First-principles data

## ordered Sn0.75Si0.25O2 (R-3, no. 148), (10-10) in-plane biaxial strain of +1.5%
HSE06@PBE results
computed minimum direct band gap: 2.259 eV

## zinc-blende aluminum monophosphide (F-43m, no. 216), (001) in-plane biaxial strain of -1.6%
GW (G0W0 from PBE) results
computed minimum direct band gap: 4.079 eV
experiment: unstrained AlP (F-43m): smallest direct gap 3.6 eV (298 K)

## W4S5Se3 (Pm), -1% biaxial strain in the (001) plane
GW (G0W0 from PBE) results
computed minimum direct band gap: 1.478 eV

## YInGaN3 (I4mm)
LDA results
remark: doubtful: the gap is so narrow that the bands may be crossed or inverted
computed minimum direct band gap: 0.151 eV

## alpha-trisilicon tetranitride, ε = +2.4% along [0001], all other strain components zero
HSE06@PBE results
computed minimum direct band gap: 6.238 eV
experiment: unstrained Si3N4 (P31c): optical gap 5.6 eV (powder, diffuse reflectance edge)

## WMoS2Se2 (Pm, no. 6), (001) in-plane biaxial strain of +3%
vdW-DF-cx results
computed minimum direct band gap: 1.030 eV
experiment: WMoS2Se2 (alloy, P63/mmc): optical gap 1.74 eV (nanostructure, UV-Vis absorbance)

## InAlO3 (R3c, no. 161), (11-20) in-plane biaxial strain of -0.5%
LDA results
computed minimum direct band gap: 2.405 eV

## WMo3O12, sheet, +2% uniaxial strain in its plane, at right angles to a shortest lattice vector
HSEsol results
computed minimum direct band gap: 1.896 eV